Simulation summary

Compound  Symmetry  Case  Theory  Remark  Result  observed
Al2 As8 Ga5 In1  R3m  -  r2SCAN meta-GGA  -  lattice constant a 4.046 Å; lattice constant c 79.47 Å  -
MnCo4Te6  R-3  -  PET-OMat-S (machine-learned potential)  not the ground state  volume 19.7 Å³/atom  -
Ga6 Hf1 O2 Zr9  C2/m  intermediate pair configuration  optPBE-vdW  -  density of states within about 0.4 eV of the Fermi level 0.615 states/eV per atom  -
Pt9 Sn1 Zr2  P4/mmm  -  BEEF-vdW  -  density of states within about 0.4 eV of the Fermi level 0.256 states/eV per atom  -
monoclinic ZrO2  P21/c  Cd substituting for Zr, 1 in 8  optB86b-vdW  -  computed widest gap near the Fermi level 3.518 eV; computed gap between filled and empty levels 0.000 eV  undoped ZrO2 (P21/c): band gap 5.5 eV
Nb2Fe  I4/mcm  Mn substituting for Fe, 1 in 8  r2SCAN meta-GGA  -  substitution energy 0.24 eV  -
Pb2CdSSe2  I4mm  -  HSE06 hybrid DFT  -  volume 26.6 Å³/atom  -
In3 Sr5  Fmmm  Cd_In defect (site 1 of 3), site fraction 1/12  N12  doubtful: it includes the strain energy of another functional's geometry  substitution energy 0.26 eV  -
Mo8 Ta1 Ti3(001)  Immm  slab thickness = 4.8 Å  r2SCAN meta-GGA  -  work function 3.81 eV  -
Al1 Ga1 S1 Se1  P3m1  2D sheet, 2 monolayers  HSE06+D3  -  computed smallest direct gap 2.948 eV; hole mass (harmonic mean over directions) 3.652 m_e  -
S5 Se3 Sn2 V2  Pm  -  r²SCAN+D3(BJ)  -  lattice constant a 6.359 Å; lattice constant b 3.512 Å; lattice constant c 11.61 Å  -
Fe5Al4Si  P4/mmm  (110) surface, 8.0 Å film  vdW-DF2  -  density of states within about 0.2 eV of the Fermi level 0.968 states/eV per atom; spin polarisation near the Fermi level -48.24 %; largest spin moment on one atom 1.810 μB  -
Al1 Co1  P2₁3  -  PBEsol+DMFT  -  largest lasting moment of a d shell in the paramagnet 0.225 μB; largest instantaneous moment of a d shell 1.351 μB  -
chalcopyrite CuInS₂  -  Mo_Cu defect, dopant: Mo, 25%  HSE06 hybrid DFT  -  computed widest gap near the Fermi level 0.275 eV; computed gap between filled and empty levels 0.000 eV  undoped CuInS2 (chalcopyrite, I-42d): band gap 1.53 eV
C2 In1 P1 Ta4  P6̄m2  Nb_Ta defect (site 1 of 2), site fraction 1/16  OFR2  doubtful: it includes the strain energy of another functional's geometry  substitution energy -0.20 eV  -
Ca1 P1 Rh1(100)  I4₁md  slab thickness = 8.2 Å  r2SCAN meta-GGA  -  work function 3.24 eV  -
ZrTiAs2Te2  Imm2  (100) surface, 7.2 Å film  HISS  doubtful: it includes the strain energy of another functional's geometry  surface energy 1.12 J/m2  -
Cu3 Ga2 Y2  C2/m  -  DFT-LDA  -  volume 16.7 Å³/atom  -
Cr1 Mo1 Nb6  I4/mmm  -  SevenNet-0 (machine-learned potential)  -  bulk modulus 196 GPa  -
litharge (PbO)  -  Y_Pb defect, site fraction 1/16  SCAN  -  computed widest gap near the Fermi level 1.518 eV; computed gap between filled and empty levels 0.000 eV  undoped PbO (tetragonal alpha-PbO, P4/nmm): band gap 1.9 eV (optical measurement)
Cs3PoSe  P-6  S substituting for Po (site 2 of 2), 1 in 6  HSE06 hybrid DFT  -  substitution energy 0.21 eV  -
monoclinic Gd₂O₃  C2/m  Sc_Gd defect (site 1 of 3), dopant: Sc, 16.7%  HSE06 hybrid DFT  -  computed widest gap near the Fermi level 5.071 eV; computed gap between filled and empty levels 5.071 eV; net spin moment of the cell 35 μB; largest spin moment on one atom 6.932 μB  Gd2O3 (C2/m): optical gap 5.1 eV (roughly, at an unstated temperature, by electron energy-loss spectroscopy, on a thinned polycrystal)
C3 Ga2 Hf5  P1̄  neutral Hfᵢ defect, simulation box of 30 atoms  DFT (PBEsol)  -  density of states within about 0.4 eV of the Fermi level 0.265 states/eV per atom  -
MgGeO₃ ilmenite  -  -  r2SCAN meta-GGA  -  computed widest gap near the Fermi level 4.792 eV; computed gap between filled and empty levels 4.792 eV  MgGeO3 (Pbca): optical gap 5.68 eV (polycrystal, 295 K, diffuse reflectance)
Ca1 Cr1 F5  C2/c  O_F defect (site 2 of 3), site fraction 1/20  optPBE-vdW  -  net spin moment of the cell 11 μB; largest spin moment on one atom 2.786 μB  -
S4 Sb6 Te5  C2/m  -  r²SCAN+D3(BJ)  -  mean electron effective mass 0.22 m_e  -
Ga2 Sc1 Zn2  I4/mmm  Al_Ga defect, site fraction 1/10  HSE06 hybrid DFT  -  density of states within about 0.4 eV of the Fermi level 0.202 states/eV per atom  -
Cs2 I3 K1(112̄0)  P3̄m1  slab thickness = 10.5 Å  HSE12  -  ionization energy 6.11 eV  -
Fe1 Ir7  I4/mmm  -  PBEsol+DMFT  -  largest lasting moment of a d shell in the paramagnet 1.505 μB; largest instantaneous moment of a d shell 2.265 μB  -
Sc2AgSi2  P4/mbm  -  HSE06 hybrid DFT  -  density of states within about 0.4 eV of the Fermi level 0.374 states/eV per atom  -
Cu1 In1 Mg1 Ti1(110)  P4mm  slab thickness = 8.5 Å  r2SCAN meta-GGA  -  mean distance to the nearest neighbour 2.665 Å; distance between the film's outermost nuclei 6.896 Å; shortest distance between two atoms 2.517 Å  -
Co1 Ni2 Pt1(100)  I4̄m2  slab thickness = 9.0 Å  HSE06 hybrid DFT  doubtful: it includes the strain energy of another functional's geometry  surface energy 1.67 J/m2  -